First-principles data

* Ni₂TiAl (space group Fm3̄m, no. 225): r2SCAN+rVV10 lattice constant a 5.832 Å; vs measured: a = 5.895 Å (Heusler, fully ordered, Guinier X-ray powder diffraction)
* ThCr2Si2-type LaPd₂As₂: rVV10 energy of formation -0.83 eV/atom
* A15 Ti3Ir (space group Pm-3n): HSE06 spin moment of Ti 0.33 μB
* orthorhombic BeSiN₂ (space group Pna2₁, no. 33): vdW-DF-cx computed least direct gap 5.22 eV
* MnSn₂ (space group I4/mcm, no. 140): r2SCANh (remark: in its own antiferromagnetic order) net moment 0.00 μB/atom
* A15 V₃Sn (space group Pm3̄n, no. 223): BLYP spin moment of V 0.00 μB
* CsYCdSe₃ (space group Cmcm, no. 63): revPBE+D3 energy of formation -1.36 eV/atom
* fluorite-type YH₂: PET-OMATPES (a learned potential that was trained on r2SCAN), at its own relaxed structure and not DFT's volume 11.7 Å³/atom; vs measured: volume = 12.02 Å³/atom (diffraction)
* 3C-SiC (space group F4̄3m, no. 216): r2SCAN, at 300 K with vibrations volume 10.4 Å³/atom; vs measured: volume = 10.35 Å³/atom (diffraction)
* ferrite (Fe): PBE+D3 volume 11.1 Å³/atom; vs measured: volume = 11.64 Å³/atom (10 K, diffraction)
* cubic SrTiO3 (space group Pm-3m): AM05 (remark: without LO-TO splitting) top optical phonon 524 cm-1; vs measured: highest zone-centre phonon = 546 cm⁻¹ (cubic perovskite, earlier experimental reports)
* CsCl-type TmAu (space group Pm3̄m, no. 221): PBE+D3 energy of formation -0.90 eV/atom